vanadium pentoxide, free-standing 2D crystal, +3% uniaxial strain along a shortest lattice vector | PBE | lattice constant a: 3.691 Å | lattice constant b: 11.04 Å | mean distance to the nearest neighbour: 1.706 Å | height between the outermost atoms: 4.501 Å | shortest distance from V to its first shell of neighbours: 1.574 Å | longest distance from V to its first shell of neighbours: 1.574 Å
CrNi3Ge2 (space group Pnma) | PBE | lattice constant a: 6.084 Å | lattice constant b: 3.618 Å | lattice constant c: 13.89 Å
Sn2GeSiO8 (space group P2/m) | PBEsol | lattice constant a: 4.545 Å | lattice constant b: 3.009 Å | lattice constant c: 9.105 Å | density: 6.218 g/cm³ | mean distance to the nearest neighbour: 1.883 Å | β of the conventional cell: 91.26 °
Al2B3N5 (space group Cm) | PBEsol | lattice constant a: 5.700 Å | lattice constant b: 2.662 Å | lattice constant c: 11.55 Å | density: 2.964 g/cm³ | mean distance to the nearest neighbour: 1.558 Å | β of the conventional cell: 91.52 °
TiSnSe4 (space group P2/m) | r²SCAN+D3(BJ) | lattice constant a: 6.027 Å | lattice constant b: 3.681 Å | lattice constant c: 6.552 Å | density: 5.513 g/cm³ | mean distance to the nearest neighbour: 2.600 Å | β of the conventional cell: 90.85 °
Ca2Bi (space group I4/mmm) | PBE | lattice constant a: 4.864 Å | lattice constant c: 17.03 Å | density: 4.766 g/cm³ | mean distance to the nearest neighbour: 3.275 Å; vs experiment: a = 4.72, c = 16.54 Å (X-ray diffraction)
InGaPSb (space group Pmm2), -0.8% biaxial strain in the (001) plane | PBE | lattice constant a: 4.221 Å | lattice constant b: 4.285 Å | lattice constant c: 6.162 Å | density: 5.024 g/cm³ | mean distance to the nearest neighbour: 2.550 Å | shortest distance from Sb to its first shell of neighbours: 2.651 Å
Th3Al2 (space group P4/mbm) | r²SCAN | lattice constant a: 8.595 Å | lattice constant c: 3.731 Å | density: 9.038 g/cm³ | mean distance to the nearest neighbour: 3.034 Å | shortest distance from Th to its first shell of neighbours: 3.123 Å | longest distance from Th to its first shell of neighbours: 3.731 Å; vs experiment: a = 8.13, c = 4.22 Å (tetragonal, X-ray diffraction), density 9.02 g/cm³ (tetragonal, powder, X-ray density)
Rb2AgSb (space group Cmcm), +1.6% biaxial strain in the (100) plane | PBEsol | lattice constant a: 10.84 Å | lattice constant b: 8.461 Å | lattice constant c: 6.547 Å | density: 4.430 g/cm³ | mean distance to the nearest neighbour: 3.181 Å | shortest distance from Ag to its first shell of neighbours: 2.684 Å
delta-Ni5Ga3, +2% uniaxial strain along [100] | PBE | lattice constant a: 6.913 Å | lattice constant b: 7.495 Å | lattice constant c: 3.719 Å | density: 8.663 g/cm³ | mean distance to the nearest neighbour: 2.478 Å | shortest distance from Ga to its first shell of neighbours: 2.430 Å; vs experiment: Ni5Ga3 (Cmmm): a = 6.72, b = 7.53, c = 3.77 Å (diffraction, on the paper's own axes)
BeZn2 (space group Amm2) | PBE | lattice constant a: 4.043 Å | lattice constant b: 2.667 Å | lattice constant c: 14.08 Å | density: 6.117 g/cm³ | mean distance to the nearest neighbour: 2.522 Å
InGaS2, sheet, +1% uniaxial strain along a shortest lattice vector | PBE | lattice constant a: 3.787 Å | lattice constant b: 6.519 Å | mean distance to the nearest neighbour: 2.399 Å | height between the outermost atoms: 4.969 Å | longest distance from Ga to its first shell of neighbours: 2.658 Å | transverse strain in the plane: -0.240 %
Ta3Nb4VN8 (space group Cm), -1.2% biaxial strain in the (001) plane | r²SCAN | lattice constant a: 16.04 Å | lattice constant b: 2.893 Å | lattice constant c: 7.653 Å | density: 10.78 g/cm³ | mean distance to the nearest neighbour: 2.171 Å | shortest distance from Ta to its first shell of neighbours: 2.163 Å
GST (space group Cm), -1.2% uniaxial strain along [001] | PBEsol | lattice constant a: 13.24 Å | lattice constant b: 6.012 Å | lattice constant c: 9.323 Å | density: 6.388 g/cm³ | mean distance to the nearest neighbour: 2.845 Å | shortest distance from Te to its first shell of neighbours: 2.742 Å; vs experiment: unstrained Ge2Sb2Te5 (trigonal, P-3m1): density 6.35 g/cm³ (single crystal, X-ray density)
Li2MnFeO4 (space group C2/c) | PBE+U | lattice constant a: 8.290 Å | lattice constant b: 8.232 Å | lattice constant c: 6.034 Å | β of the conventional cell: 132.6 °
Co4SiGe3 (space group R3), +1% biaxial strain in the (0001) plane | PBEsol | lattice constant a: 6.479 Å | lattice constant c: 7.742 Å | density: 8.527 g/cm³ | mean distance to the nearest neighbour: 2.332 Å | shortest distance from Co to its first shell of neighbours: 2.288 Å | longest distance from Co to its first shell of neighbours: 2.839 Å
Ti3Nb3Al2C4 (space group P3m1) | PBEsol | lattice constant a: 3.076 Å | lattice constant c: 18.65 Å | density: 5.697 g/cm³ | mean distance to the nearest neighbour: 2.252 Å | shortest distance from Nb to its first shell of neighbours: 2.136 Å | longest distance from Nb to its first shell of neighbours: 2.142 Å
Ba2BiNbO6 (space group Pmm2) | PBEsol | lattice constant a: 4.079 Å | lattice constant b: 7.993 Å | lattice constant c: 5.294 Å | density: 6.470 g/cm³ | mean distance to the nearest neighbour: 2.119 Å
Rb2Zn3GeAs4 (space group C222) | PBEsol | lattice constant a: 5.756 Å | lattice constant b: 14.56 Å | lattice constant c: 5.748 Å | density: 5.099 g/cm³ | mean distance to the nearest neighbour: 2.728 Å | shortest distance from Zn to its first shell of neighbours: 2.546 Å
MgSeO4 (space group Cmcm) | PBE | lattice constant a: 5.500 Å | lattice constant b: 8.342 Å | lattice constant c: 6.675 Å | density: 3.628 g/cm³ | mean distance to the nearest neighbour: 1.729 Å | shortest distance from Mg to its first shell of neighbours: 2.043 Å
2H graphite (carbon), +2% biaxial strain in the (0001) plane | rev-vdW-DF2 | lattice constant a: 2.518 Å | lattice constant c: 6.649 Å | density: 2.186 g/cm³ | mean distance to the nearest neighbour: 1.454 Å | shortest distance from C to its first shell of neighbours: 1.454 Å | longest distance from C to its first shell of neighbours: 1.454 Å; vs experiment: unstrained C (graphite, P63/mmc): a = 2.461, c = 6.697 Å; unstrained C (hexagonal, P63/mmc): density 2.25 g/cm³ (293 K)
AgAu2Sn (space group Pmm2) | r²SCAN | lattice constant a: 4.896 Å | lattice constant c: 5.264 Å | density: 13.56 g/cm³ | mean distance to the nearest neighbour: 2.928 Å | longest distance from Ag to its first shell of neighbours: 3.034 Å
Co3Pt2Cu3Al8 (space group Pmm2) | PBEsol | lattice constant a: 2.909 Å | lattice constant b: 5.911 Å | lattice constant c: 11.77 Å | density: 7.989 g/cm³ | mean distance to the nearest neighbour: 2.507 Å | shortest distance from Pt to its first shell of neighbours: 2.599 Å
V3NiAl2B (space group Fd-3m) | PBE | lattice constant a: 11.17 Å
YScInN3 (space group C2/m), at 8 GPa | r²SCAN | lattice constant a: 10.30 Å | lattice constant b: 4.659 Å | lattice constant c: 6.595 Å | density: 6.440 g/cm³ | mean distance to the nearest neighbour: 2.267 Å | shortest distance from Sc to its first shell of neighbours: 2.222 Å
K3NiSi4 (space group Pmmn) | PBE | lattice constant a: 6.659 Å | lattice constant b: 12.18 Å | lattice constant c: 5.548 Å
Ga2AsBi (space group P-4m2), at 1 GPa | r²SCAN | lattice constant a: 5.249 Å | lattice constant c: 3.235 Å | density: 7.887 g/cm³ | mean distance to the nearest neighbour: 2.715 Å | shortest distance from Bi to its first shell of neighbours: 2.876 Å | longest distance from Bi to its first shell of neighbours: 3.336 Å
Na3Ag3O2I2 (space group P-4m2), +1% biaxial strain in the (001) plane | PBEsol | lattice constant a: 4.682 Å | lattice constant c: 8.903 Å | density: 5.772 g/cm³ | mean distance to the nearest neighbour: 2.454 Å | shortest distance from Ag to its first shell of neighbours: 2.169 Å | longest distance from Ag to its first shell of neighbours: 2.348 Å
Ca2BiTaO6 (space group P4/mmm), at 12 GPa | PBEsol | lattice constant a: 4.088 Å | lattice constant c: 8.151 Å | density: 6.900 g/cm³ | mean distance to the nearest neighbour: 2.159 Å | mean distance from the Bi site to its 6 nearest neighbours: 2.090 Å
WMoTe4 (space group P-3m1), +1.6% biaxial strain in the (0001) plane | rev-vdW-DF2 | lattice constant a: 3.591 Å | lattice constant c: 27.95 Å | density: 8.407 g/cm³ | mean distance to the nearest neighbour: 2.744 Å | shortest distance from W to its first shell of neighbours: 2.746 Å | longest distance from W to its first shell of neighbours: 2.747 Å
cobalt aluminide (space group Pmm2), started as Pmm2 | PBE | lattice constant a: 3.070 Å | lattice constant b: 4.039 Å | lattice constant c: 7.897 Å | density: 5.827 g/cm³ | mean distance to the nearest neighbour: 2.430 Å | shortest distance from Co to another atom: 2.388 Å; vs experiment: CoAl (Pm-3m): density 6.07 g/cm³ (pycnometric)
Mg2Zn3SeTe4 (space group R3m) | PBE | lattice constant a: 4.392 Å | lattice constant c: 54.14 Å | density: 4.595 g/cm³ | mean distance to the nearest neighbour: 2.661 Å